DFT results

According to PET-OMAD-S (machine-learned potential), AlZrCN (P4/mmm) (+1.5% biaxial strain in the (001) plane, other dimensions held) has a lowest optical phonon at the zone centre (negative if imaginary) of 101.8 cm⁻¹. According to PET-MAD-S 1.6 (machine-learned potential), a sheet of Sn2BiNbO6 (+1.6% biaxial strain in its plane) has an energy relative to the unstrained cell of 4.818 meV/atom and a mean in-plane stress, positive in tension of 1.774 N/m. According to PBE, SnPb6SeTe6 (R3m) (remark: doubtful) has a hole mass (harmonic mean over directions) of 0.156 m_e. According to PBE, intermetallic CoFe (P-6m2) (-1.5% biaxial strain parallel to (0001), zero out-of-plane strain) (remark: without LO-TO splitting) has a top optical phonon of 311 cm-1. According to r²SCAN+rVV10, Ca4P2O (I4/mmm) (remark: without LO-TO splitting) has a top optical phonon of 471 cm-1. At the PBEsol level, yttrium aluminum nitride (YAlN2) (R-3m) shows a hole mass (harmonic mean over directions) of 0.444 m_e, a shear modulus (Hill average) of 101.2 GPa, a Young's modulus (Hill average) of 259.6 GPa, an elastic constant C11 of 350.1 GPa and an elastic constant C12 of 138.3 GPa. According to PBE+D3(BJ), Hf3Ta2S6Se4 (P3m1) has a lattice constant a of 3.541 Å, a lattice constant c of 29.41 Å, a density of 7.306 g/cm³, a mean distance to the nearest neighbour of 2.545 Å, a shortest distance from S to its first shell of neighbours of 2.496 Å and a longest distance from S to its first shell of neighbours of 2.515 Å. According to EAM (force field), Ti (P6/mmm) (-1.6% biaxial strain in the (11-20) plane) has an energy relative to the unstrained cell of 5.400 meV/atom and a mean in-plane stress, positive in tension of -3.175 GPa. At the MACE-MPA-0 (machine-learned potential) level, intermetallic IrCuAl6 (P-6m2) (2.5 GPa) shows a volume of 15 Å³/atom. According to PBEsol, rock-salt potassium iodide has a volume of 43 Å³/atom. In the lab, it shows a volume of 44.09 Å³/atom (diffraction). At the PBEsol level, intermetallic SrCo2 (Fd-3m) (lattice fixed to that of SrRh2) (remark: without LO-TO splitting) shows a top optical phonon of 176 cm-1. According to PBEsol, ordered Hf0.5Ti1.5N (Pmn2_1) (-2.4% equibiaxial strain in (001)) has a density of states within about 0.4 eV of the Fermi level of 0.520 states/eV per atom, an energy relative to the unstrained cell of 15.38 meV/atom and a mean in-plane stress, positive in tension of -7.824 GPa. According to PBE+D4, ice XI (water) (remark: doubtful: it includes the strain energy of another functional's geometry) has an energy of formation of -1.1 eV/atom. Measurements on H2O (ice I (hexagonal), P63/mmc) find a formation enthalpy of -292.72 kJ/mol (273 K). According to PBEsol, normal spinel manganese gallate (remark: without LO-TO splitting) has a top optical phonon of 667 cm-1. According to PBEsol, WMo3O12 (Pm) has a mean electron mass of 0.92 m_e. According to PBE, hafnium vanadium nitride (HfV3N4) (Pm-3m) has a theoretical band gap of 0.0 eV.